Calculated properties

* vacancy-ordered double perovskite Rb2TiCl6 (Fm-3m): r²SCAN bulk modulus 16 GPa
* TiAl$_{3}$N$_{4}$ (No. 215): PET-MAD-S 1.6 (machine-learned potential) bulk modulus 199 GPa
* Be$_{3}$CdS$_{3}$Se (No. 160): PET-OMat-S (machine-learned potential) bulk modulus 71 GPa
* Hg4S2SeTe (P1), P1 order with 58% unlike pairs: Stillinger-Weber (force field) bulk modulus 56 GPa
* PtAgCu$_{2}$ (No. 3): MACE-MPA-0 (machine-learned potential) bulk modulus 143 GPa
* K3NaS2O8 (P-3m1): SevenNet-0+D3(BJ) (machine-learned potential) bulk modulus 37 GPa
* ordered Ta$_{0.25}$Nb$_{0.75}$N (No. 25): PET-OMat-S (machine-learned potential) bulk modulus 324 GPa
* CdHg2ZnTe4 (Pmm2): Stillinger-Weber (force field) bulk modulus 45 GPa
* body-centered cubic niobium: GFN1-xTB (tight binding) bulk modulus 101 GPa [experiment: bulk modulus = 170.7 GPa (298 K, ultrasonic pulse superposition)]
* cubic perovskite lead metastannate (No. 221): GGA-PBEsol bulk modulus 163 GPa
* MgCoO2 (Pmc21): rigid-ion Morse (force field) (remark: not the ground state) bulk modulus 117 GPa
* trichromium silicide (No. 225): PET-OMat-S (machine-learned potential) bulk modulus 159 GPa
* Sn3Si3N8 (C2): SevenNet-0 (machine-learned potential) bulk modulus 153 GPa
* CdB$_{2}$HfO$_{6}$ (No. 148): MACE-MPA-0 (machine-learned potential) bulk modulus 125 GPa
* Ba8As4OH2 (I4/mmm): MACE-MPA-0 (machine-learned potential) bulk modulus 34 GPa
* fcc iridium (No. 225): r2SCAN+rVV10 bulk modulus 388 GPa [experiment: bulk modulus = 355 GPa]
* cadmium oxide (No. 225): GGA-PBE (remark: doubtful) bulk modulus 127 GPa [experiment: bulk modulus = 148 GPa (monteponite, isothermal)]
* tellurium (No. 221): GGA-PBE bulk modulus 50 GPa [experiment: Te (P3121): bulk modulus = 23.3 GPa (298 K)]
* δ-titanium nitride: DFT-LDA bulk modulus 326 GPa [experiment: bulk modulus = 282 GPa (powder, radial X-ray diffraction in a diamond-anvil cell at 54.7 degrees)]
* InGa2P3 (P3m1): r²SCAN bulk modulus 81 GPa
* Li$_{3}$Cd (No. 225): revPBE bulk modulus 21 GPa
* ordered Si$_{0.5}$Sn$_{0.5}$ (No. 187): GGA-PBE bulk modulus 55 GPa
* Hf$_{2}$W$_{3}$N$_{5}$ (No. 139): MACE-MPA-0 (machine-learned potential) bulk modulus 297 GPa
* willemite-II silicon nitride (No. 220): PBEsol+D3 bulk modulus 252 GPa [experiment: Si3N4 (β, P63/m): bulk modulus = 220 GPa (ceramic, isotropic polycrystal)]